Simulation summary

1. Sn2Ge2P2IBr, 2D sheet, in-plane strain: -1.5%, biaxial: PET-OMAD-S (machine-learned potential) strain energy per atom 2.318 meV atom⁻¹, average in-plane stress (tensile positive) -1.167 N/m
2. ThCr2Si2-type Ni2BaAs2, at 1.5 gigapascals: GGA-PBE volume per atom 20.0 Å³ per atom
3. Ru2GeSi (space group P21/m): GGA-PBEsol ΔEf -0.43 eV atom⁻¹
4. zirconium silicate (space group F-43m), at 5 gigapascals: r²SCAN volume per atom 22.4 Å³ per atom [experiment: ZrSiO4 (I41/amd) at ambient pressure: volume = 10.94 Å³/atom (diffraction)]
5. BiNiLu (space group F-43m), at the lattice parameters of LuNiSb: r²SCAN magnetization M 0.00 μB/atom
6. Sn4S2TeSe (space group Pm), under biaxial strain of +1.2% in the (001) plane: mBJ calculated band-gap energy 0.93 eV
7. rhombohedral antimony selenide: vdW-DF2 (remark: without LO-TO splitting) highest Γ-point phonon frequency 183 1/cm [experiment: Sb2Se3 (orthorhombic Pbnm, Pnma): highest zone-centre phonon = 213.3 cm⁻¹ (single crystal, Raman spectroscopy)]
8. Li4Ga4SSe7 (space group P3m1): LDA (remark: doubtful: it includes the strain energy of another functional's geometry) ΔEf -0.55 eV atom⁻¹
9. VLaLiAs2 (space group Pmmm), under biaxial strain of +3.6% in the (100) plane: GGA-PBEsol magnetization M 0.42 μB/atom
10. Ti2HfSiO8 (space group Pm), +3% [010] uniaxial strain, lateral dimensions fixed: r²SCAN directional harmonic mean hole mass ⟨1/mh*⟩⁻¹ 1.783 m0, strain energy per atom 13.05 meV atom⁻¹, uniaxial stress (tension positive) 13.65 GPa
11. MgInAlO4 (space group R3m), +2% uniaxial strain along [1-100]: GGA-PBEsol min. optical phonon freq. at Γ (imag. as negative) 117.0 1/cm
12. Zr2Ge2PBr (space group P4mm): PET-MAD-S 1.6 (machine-learned potential) bulk modulus 102 GPa
13. CrMo2Ta3N6 (space group C2/m): PET-OMat-S (machine-learned potential) (remark: without LO-TO splitting) highest Γ-point phonon frequency 621 1/cm
14. MoNbSSe3 (space group P3m1), -1% uniaxial strain parallel to [1-100]: PBE+D3(BJ) electronic density of states near the Fermi level (within about 0.2 eV) 0.465 states/eV per atom, strain energy per atom 1.050 meV atom⁻¹, uniaxial stress (tension positive) -1.555 GPa
15. copper(II) selenide (space group P4/nmm): PBE+D3(BJ) electronic density of states near the Fermi level (within about 0.2 eV) 0.680 states/eV per atom, ⟨vF⟩ 4.461 10⁵ m/s, relative total energy (P63/mmc phase taken as zero) 25.15 meV atom⁻¹
16. yttrium tantalate (space group C2/m): MACE-MPA-0+D3(BJ) (machine-learned potential) bulk modulus 148 GPa
17. NbTaP2 (space group Imm2), +1.6% biaxial strain in (001), no Poisson relaxation: GGA-PBE (remark: without LO-TO splitting) highest Γ-point phonon frequency 379 1/cm
18. Sc3GaP4 (space group Cm): GGA-PBEsol (remark: without LO-TO splitting) highest Γ-point phonon frequency 344 1/cm
19. tantalum pentoxide (space group Cmmm): HSE06@PBE calculated band-gap energy 3.99 eV [experiment: Ta2O5 (phase not stated): band gap = 4.0 eV (approximate)]
20. NiAs-type niobium monosulfide, under biaxial strain of +3% in the (0001) plane: LDA (remark: without LO-TO splitting) highest Γ-point phonon frequency 391 1/cm
21. rock-salt scandium bismuthide: GGA-PBEsol electronic density of states near the Fermi level (within about 0.2 eV) 0.197 states/eV per atom, ⟨vF⟩ 6.478 10⁵ m/s
22. YFeSi (space group P4/nmm): GGA-PBE electronic density of states near the Fermi level (within about 0.2 eV) 0.879 states/eV per atom
23. SnSi5 (space group P3m1), at the lattice parameters of GeSi5: GFN1-xTB (tight binding) bulk modulus 100 GPa
24. Fe4Mn4Cr4Y (space group I4/mmm): GGA-PBE magnetization M 0.32 μB/atom
25. SnAuMgLi (space group F-43m): SCAN electronic density of states near the Fermi level (within about 0.2 eV) 0.131 states/eV per atom
26. copper(II) chloride (space group P-3m1): PBE+D3(BJ) volume per atom 19.7 Å³ per atom [experiment: CuCl2 (C2/m): volume = 21.92 Å³/atom (diffraction)]
27. VTaS5 (space group Pm), at 12 gigapascals: GGA-PBEsol volume per atom 15.4 Å³ per atom
28. V2S5 (space group Cmmm), at 0.5 GPa: GGA-PBE maximum local spin moment 0.621 μB
29. tungsten disulfide (space group P63/mmc): r2SCAN+D3(BJ)-ATM min. optical phonon freq. at Γ (imag. as negative) 23.62 1/cm, ⟨ε∞⟩ 10.59 [experiment: WS2 (3R, R3m): electronic permittivity = 6.8 (along c, 77 K, derived from reflectance at 0.83 um, liquid-nitrogen temperature)]
30. In2Au (space group Fm-3m): GGA-PBEsol electronic density of states near the Fermi level (within about 0.2 eV) 0.347 states/eV per atom, ⟨vF⟩ 11.43 10⁵ m/s, modulus of rigidity (Hill average) 22.49 GPa, polycrystalline Young's modulus (Hill) 61.18 GPa, elastic modulus C11 97.23 GPa, elastic modulus C12 60.49 GPa
31. Cr3Ge (space group Pm-3m), under biaxial strain of -0.75% in the (111) plane: GGA-PBE volume per atom 12.2 Å³ per atom
32. TiHfSrBaO6 (space group Pmmm): LDA calculated Eg^dir 2.396 eV